Crystal & Space group & Theory & V/N [Å³ per atom] & measured \\
\hline
ThIF3 & P21/m & r2SCAN+rVV10 & 19.7 & - \\
mu-W$_6$Co$_7$ & - & r2SCAN & 12.8 & - \\
BaCoO2 & I-42d & r2SCAN+U & 15.6 & BaCoO2 (P3121): volume = 16.62 Å³/atom (diffraction) \\
LiMn$_2$CuAs$_2$ & P4/nmm, #129 & r2SCAN & 17.1 & - \\
LiScF4 & Cccm & r2SCAN & 15.3 & - \\
KCoO$_2$ & P4/mmm, #123 & r2SCAN+U & 14.3 & KCoO2 (P4/nmm): volume = 14.36 Å³/atom (diffraction) \\
RbBe$_2$AlF$_8$ & P$\bar{3}$, #147 & r2SCAN0 & 13.2 & - \\
SrAlO(BO3) & P-6 & r2SCAN & 11.3 & - \\
DyAuSi & P6$_3$mc, #186 & r2SCAN & 20.4 & - \\
HfOsP & Pnma, #62 & r2SCAN & 15.1 & - \\
Ce$_2$OsIr$_3$ & P6$_3$/mmc, #194 & PBE & 18.4 & - \\
LuIr$_7$ & Fm$\bar{3}$m, #225 & PBE & 15.2 & - \\